Calculated properties

| compound | space group | case | theory | result | lab value |
|---|---|---|---|---|---|
| breithauptite (NiSb) | P63/mmc | - | MS2 | electronic density of states near the Fermi level (within about 0.2 eV) 0.419 states/eV per atom; average Fermi velocity 7.541 10⁵ m/s | - |
| LaAl2LuO6 | P3m1 | - | PBEsol | direction-averaged hole mass mh (harmonic mean) 1.614 m_0 | - |
| Lu2Si2O7 | C2/m | at 12 GPa | HSE06 | computed band gap 6.7 eV | Lu2Si2O7 (C2/m) at ambient pressure: optical gap 7.15 eV (10 K, exciton peak in synchrotron VUV luminescence excitation) |
| clinopyroxene MgGeO₃ | - | - | HSE06 | computed band gap 4.6 eV | MgGeO3 (Pbca): optical gap 5.68 eV (polycrystal, 295 K, diffuse reflectance) |